DFT results

tetragonal BaPd$_2$Sb$_2$ (space group P4/nmm) was studied in PET-OMat-S (machine-learned potential), where its volume equals 25.0 Å3/atom. Fe4Co3NiPt4 (space group Imm2) was studied in GGA-PBEsol, where its E$_f$ equals -0.09 eV per atom. Within MACE-MPA-0+D3(BJ) (machine-learned potential), 3R-Se$_2$W is found to have a compression modulus of 64 GPa. Experimentally, Se2W (P63/mmc) has a bulk modulus of 72 GPa. A (010)-oriented surface of double perovskite La$_2$MnNiO$_6$ (space group P2$_1$/c) (8.1 Å thick film) was studied in HSE, where its calculated bandgap equals 2.27 eV. When bulk La2MnNiO6 (P21/c) is measured, the band gap is 1.4 eV. Within SG4, monoclinic Au$_6$Ba$_3$Cd$_2$Mg$_3$Zn (space group C2) (remark: doubtful: it includes the strain energy of another functional's geometry) is found to have an enthalpy of mixing ΔH$_{mix}$ from the C2 end members BaMgAu$_2$Zn and BaMgAu$_2$Cd of 5.513 meV per atom. Within r2SCAN+SOC, orthorhombic AlAu$_4$GaLa$_2$Zn$_2$ (space group C222) is found to have a D(E) averaged from about 0.4 eV below to about 0.4 eV above E$_F$ of 0.567 states/eV per atom and an enthalpy of mixing ΔH$_{mix}$ from the I-4m2 end members LaAu$_2$ZnAl and LaAu$_2$ZnGa of -1.848 meV per atom. A neutral As interstitial in CsMg2Cd2As3 (space group Pmmm) (32-atom cell) was studied in HSE, where its calculated maximum bandgap in the neighbourhood of the Fermi energy equals 0.518 eV and its calculated energy gap between occupied and unoccupied states equals 0.000 eV. Within r²SCAN, a (001)-oriented surface of triclinic As$_2$CuMn$_2$O$_8$ (space group P-1) (18.5 Å thick film) is found to have a ⟨d$_{NN}$⟩ of 1.760 Å, a film thickness (nucleus to nucleus) of 17.45 Å and a smallest interatomic separation of 1.667 Å. Within r2SCAN+rVV10+SOC, a (100)-oriented surface of orthorhombic Mo$_2$V$_3$W$_3$ (space group Immm) (4.6 Å thick film) is found to have a work function Φ of 4.29 eV. Within HSE, the (001) surface of YPd2Ga (space group Pnma) (8.3 Å film) is found to have a D(E) averaged from about 0.2 eV below to about 0.2 eV above E$_F$ of 0.414 states/eV per atom. The (110) surface of NbRh8 (space group I4/mmm) (11.4 Å film) was studied in GGA-PBEsol, where its work function Φ equals 4.94 eV. A neutral Ru vacancy in Nb6RuIn (space group Pm-3) (32-atom cell) was studied in r²SCAN, where its avg. 1NN radial relaxation around the defect (+ outward, − inward) equals 0.039 Å and its maximum host-atom displacement Δr$_{max}$ equals 0.043 Å. The Cl$_{\mathrm{I}}$ defect in rhombohedral BrIPb (space group R-3m) (substituted fraction x = 1/8) was studied in LDA, where its calculated maximum bandgap in the neighbourhood of the Fermi energy equals 2.053 eV and its calculated energy gap between occupied and unoccupied states equals 2.053 eV. Within GGA-PBEsol, a potassium atom occupying a titanium lattice site in C15 Co2Ti (space group Fd-3m) (on 1 of 8 sublattice sites) is found to have a D(E) averaged from about 0.4 eV below to about 0.4 eV above E$_F$ of 1.339 states/eV per atom. Within GGA-PBEsol, the Al$_{\mathrm{Co}}$ defect (site 3 of 4) in trigonal Co$_4$Cu$_3$Ni$_3$ (space group P3m1) (with 25% aluminum) is found to have a cell parameter a of 2.516 Å, a c of 19.98 Å, a ⟨d⟩ from the doped site to its 12 NNs of 2.462 Å and an atomic volume change ΔΩ/Ω$_0$ of 2.559 %. Within r²SCAN, Zr substituting for Ti in TiIr4Zn2Ga (space group P4/mmm) (1 in 4) is found to have a D(E) averaged from about 0.4 eV below to about 0.4 eV above E$_F$ of 0.192 states/eV per atom. Within PBEsol+DMFT, a (001)-oriented surface of o-ErMnO$_3$ (5.2 Å thick film) is found to have a largest long-lived d-shell local moment in the paramagnetic state of 3.845 Bohr magnetons and a largest instantaneous d-electron local moment of 3.939 Bohr magnetons. A (100)-oriented surface of β-BH$_4$K (7.0 Å thick film) was studied in LDA, where its ionization energy equals 6.46 eV. The Si$_{\mathrm{N}}$ defect in 2H β-CCuNS (substituted fraction x = 1/8) was studied in r²SCAN, where its total spin magnetic moment of the cell equals 0.999 Bohr magnetons and its maximum site-projected spin moment equals 0.124 Bohr magnetons. Within optB88-vdW, a neutral Ti interstitial in Ti3AgS6 (space group P-31c) (40-atom cell) is found to have a D(E) averaged from about 0.4 eV below to about 0.4 eV above E$_F$ of 0.601 states/eV per atom. Within r²SCAN, the (110) surface of BaPdZnSb2 (space group P4/nmm) (9.5 Å film) is found to have a work function Φ of 3.58 eV. Within r²SCAN, S substituting for O in CaScAsO (space group Pmma) (1 in 8) is found to have a substitutional energy of 3.56 eV. tetragonal Ag$_2$CdGeTe$_4$ (space group I-4) was studied in mTASK, where its m$_h$* (harmonic average over directions) equals 0.221 mₑ. Nickel-site vanadium in Ni3Sn-type InNi$_3$ (substituted fraction x = 1/18) was studied in MACE-MPA-0 (machine-learned potential), where its substitutional energy equals -0.01 eV.